Simulation summary

With LDA, we obtain for Ga5P2As3 [I-4m2] (-2.4% biaxial strain in the (001) plane, other dimensions held) a calculated electronic band gap of 1.04 eV. Experiment gives unstrained GaAs0.6P0.4 (alloy, F-43m) a band gap of 1.91 eV (300 K).
Calculations on an isolated sheet of MnMgSSe with HSE06 (remark: not the ground state) yield a calculated electronic band gap of 3.14 eV.
With revPBE, we obtain for Hg₃Zn₃SeTe₅ [P3m1, trigonal] a mean atomic volume of 33.7 A^3/atom.
With PET-OMAD-S (machine-learned potential), we obtain for SnSi2CGe2 [Imm2] (+1.6% uniaxial strain along [010]) a mean atomic volume of 19.1 A^3/atom.
Calculations on MgZnSeTe [Pmm2] with PBEsol yield a mean atomic volume of 27.2 A^3/atom.
With PBE+U, we obtain for CaCoGeO₄ [Pnma, orthorhombic] an a-axis lattice constant of 11.37 Å, a unit cell dimension b of 6.449 Å and a unit cell dimension c of 5.063 Å.
With EAM (force field), we obtain for ZrTi₅ [P6̄m2, hexagonal] (under uniaxial strain of +3% in the [112̄0] direction) an E(ε) − E(0) of 3.615 meV atom⁻¹ and a σ (uniaxial, tension positive) of 1.864 GPa.
Calculations on Gd₁₀RuAl₃ [P6₃/mmc, hexagonal] with PBE+U yield a net magnetic moment μ of 5.34 Bohr magnetons per atom.
With PBE, we obtain for ordered Ba₀.₅Sr₁.₅AlNbO₆ [I4mm, tetragonal] a calculated electronic band gap of 0.52 eV.
Calculations on a sheet of Bi2Se2Te (+2% biaxial strain in its plane) with PBE yield a lowest zone-centre optic mode frequency (negative when imaginary) of 37.78 cm-1.
Calculations on PdNi₇ [Pmmm, orthorhombic] (biaxially strained by +0.75% in the (001) plane) with MEAM (force field) yield an E(ε) − E(0) of 1.273 meV atom⁻¹ and a mean biaxial stress (tension positive) of 2.362 GPa.
With PBEsol, we obtain for Cr3Fe3Ge2 [Amm2] (+3% shear strain between [100] and [010]) a ⟨dNN⟩ of 2.470 Å, a smallest first-neighbour distance of chromium of 2.445 Å and a maximum first-shell Cr–neighbour separation r_max of 2.667 Å.
Calculations on EuFe₆Co₆C₆ [R3̄m, rhombohedral] with PBE+U yield a formation energy from the elements of 0.09 eV per atom.
Calculations on HfZr₃CN₃ [R3m, rhombohedral] (+1.5% [11̄00] uniaxial strain, lateral dimensions fixed) with r2SCAN yield a density of states within about 0.2 eV of the Fermi energy of 0.304 states/eV per atom, an E(ε) − E(0) of 3.809 meV atom⁻¹ and a σ (uniaxial, tension positive) of 6.787 GPa.
With PBE, we obtain for ordered Ta₀.₅Nb₀.₅Ru [I4/mmm, tetragonal] an a-axis lattice constant of 4.326 Å, a unit cell dimension c of 6.827 Å, a calculated density of 12.37 g/cm^3, a ⟨dNN⟩ of 2.755 Å, a smallest first-neighbour distance of niobium of 2.755 Å and a maximum first-shell Nb–neighbour separation r_max of 3.414 Å.
With PBEsol, we obtain for Ga3AlN2P2 [P3m1] (-1% biaxial strain in the (11-20) plane) an ε⊥ (normal to the (112̄0) plane) of 0.852 %.